Simulation summary

WN in P3m1, No. 156, V_N^×, 36-atom supercell, N-rich conditions; PET-OMat-S (machine-learned potential); ΔEf: 1.74 eV
2H-MoSe2, Sb_Mo, 1 in every 8 substituted; rev-vdW-DF2; theoretical gap between the highest occupied and lowest unoccupied levels: 0.000 eV
Hf2TaS2Se4 in Cm, No. 8, freestanding sheet, layer count 2; PBE+D3(BJ); average nearest-neighbor distance ⟨dNN⟩: 2.570 Å; separation of the outermost nuclei along the surface normal: 9.343 Å; average spacing between neighboring layers: 6.046 Å
Cd4SeTe3 in R3m, Ag substituting for Cd (site 3 of 4), 1 in 16; GGA-PBEsol; lattice parameter a: 4.500 Å; lattice parameter c: 44.31 Å; doped-site bond distance d_avg, averaged over the 4 nearest neighbours: 2.676 Å; volume change per atom: -0.889 %
Na4CaCS in P-6m2, No. 187, Cl_S, 1 in every 4 substituted; LAK; DOS within ~0.4 eV of EF: 0.116 states/eV per atom
YScAl2O6 in R3; SevenNet-l3i5 (machine-learned potential); bulk elastic modulus: 175 GPa
Ta2NbMo4 in Fmm2; SevenNet-l3i5 (machine-learned potential); bulk elastic modulus: 225 GPa
MgZnCl4 in Pc; r2SCAN meta-GGA (remark: doubtful); directional harmonic mean hole mass ⟨1/mh*⟩⁻¹: 1.661 mₑ
HgZn5Te6(010) surface in Cm, No. 8, 13.0 Å thick film; r2SCAN meta-GGA; average nearest-neighbor distance ⟨dNN⟩: 2.630 Å; extent of the slab's atomic coordinates along the surface normal: 11.80 Å; closest atom–atom distance: 2.591 Å
A-La2O3, V_O^× (6-fold site), in-plane strain: +1.5% biaxial, plane: (0001), cell size: 30 atoms, μ_La at the La-rich limit; PET-OMat-S (machine-learned potential); ΔEf: 0.57 eV
rutile RhO2, N_O, 1 in every 16 substituted; r2SCAN meta-GGA; DOS within ~0.4 eV of EF: 0.526 states/eV per atom
rocksalt PbSe in Fm-3m, No. 225; GGA-PBE; theoretical largest energy gap near the Fermi level: 0.377 eV; theoretical gap between the highest occupied and lowest unoccupied levels: 0.377 eV [lab value: band gap = 0.26 eV (NaCl type, at L)]
AuSn4, (001) thin film, ≈10 Å thick, Sn → Sb substitution at the outermost Sn sites; GGA-PBEsol; average nearest-neighbor distance ⟨dNN⟩: 2.789 Å; separation of the outermost nuclei along the surface normal: 8.584 Å; nearest-neighbour distance from a substitution site to the rest of the slab: 2.714 Å
InGaTeSe, freestanding sheet; GGA-PBE (remark: doubtful); ionization potential: 5.30 eV
Bi3Sb3Se8S, freestanding sheet; GGA-PBE; ionization potential: 5.63 eV
zincblende ZnTe(110) surface, 10.7 Å thick film; PET-MAD-S 1.6 (machine-learned potential); surface energy: 0.35 J/m^2 [lab value: surface energy = 0.56 J/m² ((110) face, fracture energy, fracture experiments)]
TiGeSb in P4/nmm, (100) surface, 9.2 Å film; GGA-PBE (remark: doubtful: it includes the strain energy of another functional's geometry); surface energy: 1.20 J/m^2
L12 TiPd3(111) surface in Pm-3m, No. 221, 4.5 Å thick film; GGA-PBEsol; DOS within ~0.2 eV of EF: 0.916 states/eV per atom
Zr2CN in R-3m, No. 166; r2SCAN meta-GGA (remark: doubtful: it includes the strain energy of another functional's geometry); formation energy: -1.53 eV/atom
Ca2CuO3 in Immm, (010) surface, 7.6 Å film; GGA-PBEsol; average nearest-neighbor distance ⟨dNN⟩: 2.028 Å; extent of the slab's atomic coordinates along the surface normal: 6.000 Å; closest atom–atom distance: 1.849 Å
FeAlO2Cl2 in Pmm2, No. 25, freestanding sheet, 1-layer; rev-vdW-DF2 (remark: not the ground state; doubtful); cleavage energy Ecl: 0.22 J/m^2
LiNbO3-type ScFeO3 in R3c, No. 161; r2SCAN+rVV10; highest spin moment of any atom: 3.984 μB [lab value: ordered moment = 3.71 μB (for Fe, 5 K, neutron powder diffraction)]
Ge3Si3N8 in Pm, neutral Si-on-N antisite (site 8 of 8), 28-atom cell; DFT-LDA; mean radial shift ⟨Δr⟩ of the defect's first neighbours (negative if inward): 0.173 Å; largest host-atom relaxation distance: 0.373 Å
CuAl2SiN4 in P-6m2, No. 187, Ni_Cu, 1 in every 4 substituted; GGA-PBEsol (remark: doubtful); DOS within ~0.4 eV of EF: 0.205 states/eV per atom
NbWS2Se2 in P-6m2, No. 187; SCAN (remark: doubtful); DOS within ~0.4 eV of EF: 0.371 states/eV per atom
Ga3AlN2P2 in P3m1, neutral Ga vacancy (site 1 of 3), 32-atom cell, from the pure elements; PET-OMAD-S (machine-learned potential); ΔEf: 2.09 eV
MgZnSi2N4 in Pc, No. 7; r2SCAN meta-GGA (remark: doubtful: it includes the strain energy of another functional's geometry); formation energy: -1.17 eV/atom
CsLiTeO4 in I-4, (100) surface, 6.0 Å film; PBE+D3(BJ) (remark: doubtful: it includes the strain energy of another functional's geometry); surface energy: 0.32 J/m^2
PtCuAl3 in P3m1, (11-20) surface, 8.4 Å film; GGA-PBEsol; average nearest-neighbor distance ⟨dNN⟩: 2.481 Å; extent of the slab's atomic coordinates along the surface normal: 6.476 Å; closest atom–atom distance: 2.446 Å
BaSrF4 in R-3m; GGA-PBEsol; me*: 0.49 mₑ
zincblende AlN(110) surface, 13.9 Å thick film; GGA-PBEsol; E_vac − E_CBM: 3.03 eV [lab value: AlN (phase not stated): electron affinity = 1.9 eV (clean surface, approximate)]
LaY2AlO6 in R3, No. 146; WC (remark: doubtful: it includes the strain energy of another functional's geometry); formation energy: -3.31 eV/atom